Computed values

Formula  Symmetry  Case  Functional  Remark  Result  experiment
CuPt-ordered Ga2PAs  R3m  (11-20) surface, 3.9 Å film  GLLB-SC  -  calculated band gap 2.87 eV  bulk Ga2PAs (alloy, F-43m): band gap = 2.0 eV (300 K)
Al1 O4 P1  #82  neutral interstitial copper, 48-atom supercell at -1.5% equibiaxial strain parallel to (001), pure elements as reservoirs  MACE-MPA-0 (machine-learned potential)  -  formation energy 2.10 eV  -
C1 Ge5  #156  -  r2SCAN meta-GGA  -  lattice constant a 3.780 Å; lattice constant c 9.322 Å  -
ordered MoS1.25Se0.75  #156  substitutional antimony on the sulfur site (site 5 of 5), site fraction 1/15  PBE+D3(BJ)  -  substitution energy 2.32 eV  -
V6FeNi  Pm-3  Mn substituting for Fe, 1 in 4  revTPSS  doubtful: it includes the strain energy of another functional's geometry  substitution energy 0.12 eV  -
Te2 Zr1  #164  neutral interstitial hydrogen, biaxially strained by -0.75% in the (0001) plane, cell of 27 atoms  DFT-LDA  -  density of states within about 0.4 eV of the Fermi level 0.353 states/eV per atom  -
Pb2SnSe3  I4/mmm  -  GGA-PBEsol  -  formation energy -0.50 eV/atom  -
ordered RbO3I0.5Br0.5  #160  -  SevenNet-l3i5 (machine-learned potential)  -  bulk modulus 17 GPa  -
C1 Ge1 Si2  #6  neutral vacancy on the germanium sublattice (site 3 of 3), 24 atoms per supercell  DFT-LDA  -  density of states within about 0.4 eV of the Fermi level 0.169 states/eV per atom  -
I1 Se8 Ta2  #97  substitutional chlorine on the iodine site, site fraction 1/4  GGA-PBEsol  -  lattice constant a 9.364 Å; lattice constant c 12.75 Å; mean distance from the doped site to its 4 nearest neighbours 3.078 Å; change in volume per atom -1.135 %  -
ordered K0.5Na0.5  #221  -  PET-OMat-S (machine-learned potential)  -  energy of mixing from Na and K in the Im-3m structure 11.80 meV/atom  -
Cu1 Ni1 S2 Se2 (110) surface  #10  8.7 Å thick film  GGA-PBE  -  density of states within about 0.2 eV of the Fermi level 0.583 states/eV per atom  -